When CdSiBi₂ [P3m1, No. 156] is calculated with DFT-r2SCAN (remark: doubtful), the mean density of states in a window of roughly ±0.2 eV centred on E_F is 0.407 states/eV per atom.
We ran PET-OMAD-S (machine-learned potential) on LaBiSc₂O₆ [P3m1, No. 156] (P = 5 GPa) and found that its average volume per atom is 13 Å^3/atom.
When LaGeNO₂ [Pmma, No. 51] is calculated with DFT-r2SCAN, the theoretical density is 7.448 g/cc, the mean NN distance is 2.054 Å, the lattice parameter a is 5.485 Å, the b-axis lattice constant is 3.816 Å, the c-axis length is 5.487 Å and the average nearest-neighbor distance at the 6-coordinate Ge site is 1.935 Å.
We ran DFT-HSE06 on YScAlN₃ [P3m1, No. 156] and found that its calculated minimum direct energy gap is 2.240 eV.
When AgGaSeTe [Cc] (-1.2% biaxial strain in the (001) plane) is calculated with MACE-MPA-0 (machine-learned potential), the average volume per atom is 29 Å^3/atom.
We ran DFT-r2SCAN on Ge₇C [P3m1, No. 156] (+0.8% (0001) biaxial strain) and found that its ε_⊥ (normal to the (0001) plane) is -0.205 %.
When Li₇TaO₆ [R3, No. 146] is calculated with DFT-PBEsol, the lattice parameter a is 5.532 Å, the c-axis length is 14.56 Å, the theoretical density is 4.204 g/cc and the mean NN distance is 1.919 Å.
When AlSb [Cmcm] (+3% uniaxial strain along [010], other dimensions held) is calculated with PET-OMat-S (machine-learned potential), the lowest ω_opt(Γ) (< 0 if imaginary) is 55.55 cm⁻¹.
When AuBr [P42/ncm] is calculated with PET-MAD-S 1.6+D3(BJ) (machine-learned potential), the average volume per atom is 27 Å^3/atom. In the lab, AuBr (P42/ncm) shows a volume of 28.02 Å³/atom (diffraction).
When TiMoN₂ [P3̄m1, No. 164] is calculated with MACE-MPA-0 (machine-learned potential), the elastic constant C44 is 128.0 GPa.
We ran PET-OMat-S (machine-learned potential) on MnCo2 [Fd-3m] (remark: without LO-TO splitting) and found that its highest phonon wavenumber at q = 0 (without LO–TO splitting) is 392 cm⁻¹.
When MnFeCo₃Ni₃ [P4̄m2, No. 115] is calculated with DFT-PBEsol, the net magnetization is 1.5 μ_B/atom.
We ran DFT-PBE on Mn₃Ni₆InGa₂ [P3̄m1, No. 164] (+1.2% (0001) biaxial strain) and found that its mean density of states in a window of roughly ±0.4 eV centred on E_F is 0.692 states/eV per atom, its spin polarization near the Fermi level is -28.85 %, its largest single-site spin moment (m_max) is 3.393 Bohr magnetons, its elastic strain energy is 3.275 meV/atom and its average in-plane stress (tensile positive) is 3.433 GPa.
We ran WC on Al₆PAs₅ [Cm, No. 8] and found that its calculated energy gap is 1.3 eV.
We ran DFT-PBEsol on rhombohedral lanthanum iron oxide (P = 4 GPa) and found that its calculated minimum direct energy gap is 0.359 eV.
When RuNiSi₄ [P4/mmm, No. 123] is calculated with SevenNet-0 (machine-learned potential), the bulk modulus B is 139 GPa.
We ran DFT-r2SCAN on YZnIn [Imma, No. 74] and found that its mean density of states in a window of roughly ±0.2 eV centred on E_F is 0.716 states/eV per atom.
When In₃Al₂N₄Sb [Cm, No. 8] is calculated with PET-OMAD-S (machine-learned potential), the G_VRH is 48.47 GPa, the isotropic Young's modulus in the Voigt–Reuss–Hill (VRH) scheme is 127.3 GPa, the Voigt-Reuss-Hill Poisson ratio ν_VRH is 0.314, the polycrystalline P-wave velocity is 5.469 km/s, the polycrystalline shear wave velocity is 2.850 km/s and the Θ_D (elastic) is 376.5 K.
When Hf3Si3N8 [P-6] is calculated with DFT-PBEsol (remark: doubtful: it includes the strain energy of another functional's geometry), the ΔH_f is -1.3 eV per atom.
We ran DFT-PBE on an ultrathin sheet of HfZrS₄ (uniaxial strain of +2% in the sheet plane, transverse to the shortest primitive vector) and found that its calculated minimum direct energy gap is 1.220 eV.
We ran DFT (LDA) on SnHf₃Se₈ [P4̄, No. 81] (remark: doubtful: it relaxed to a cell whose proportions differ from the given one's by over 8%) and found that its m_h* (harmonic average over directions) is 1.653 mₑ.
When BiSbTe₃ [R3m, No. 160] is calculated with PBE+D3(BJ), the lattice parameter a is 4.330 Å, the c-axis length is 30.05 Å, the theoretical density is 7.285 g/cc and the mean NN distance is 3.063 Å.
We ran DFT (LDA) on Al2NP [P3m1] (remark: without LO-TO splitting) and found that its highest phonon wavenumber at q = 0 (without LO–TO splitting) is 652 cm⁻¹.
We ran DFT-r2SCAN on Pd2CuSn [P-6m2] and found that its average volume per atom is 18 Å^3/atom.
We ran DFT-PBE on Na3VO4 [I-42m] and found that its average volume per atom is 15 Å^3/atom.
When InScO₃ [P6₃/mmc, No. 194] is calculated with DFT-PBE, the G_VRH is 58.43 GPa, the isotropic Young's modulus in the Voigt–Reuss–Hill (VRH) scheme is 155.3 GPa, the elastic constant C11 is 246.0 GPa, the elastic constant C12 is 156.9 GPa and the elastic constant C13 is 83.97 GPa.
When TiTaC₂ [P4/mmm, No. 123] (uniaxial [100] strain of +2%) is calculated with DFT-PBEsol, the average volume per atom is 11 Å^3/atom.
When ZrCl4 [P2/c] (+1.2% shear strain between [001] and [010]) is calculated with PBE+D3(BJ) (remark: doubtful), the m_h* (harmonic average over directions) is 1.815 mₑ.
When TaWCSi [R3m, No. 160] is calculated with DFT-PBE, the average volume per atom is 14 Å^3/atom.
When Ta₂WCN₂ [Amm2, No. 38] (under biaxial strain of +2.4% in the (100) plane, other dimensions fixed) is calculated with DFT-PBEsol, the mean NN distance is 2.230 Å, the d_min(N–first shell) is 2.237 Å and the maximum first-shell N–neighbour separation r_max is 2.250 Å.
When TiMo₃S₈ [P6̄m2, No. 187] is calculated with DFT-PBEsol, the mean density of states in a window of roughly ±0.4 eV centred on E_F is 0.127 states/eV per atom.
When Pd3Sn [P-6m2] (+2.4% biaxial strain in the (0001) plane) is calculated with SevenNet-0 (machine-learned potential), the elastic strain energy is 3.540 meV/atom and the average in-plane stress (tensile positive) is 1.210 GPa.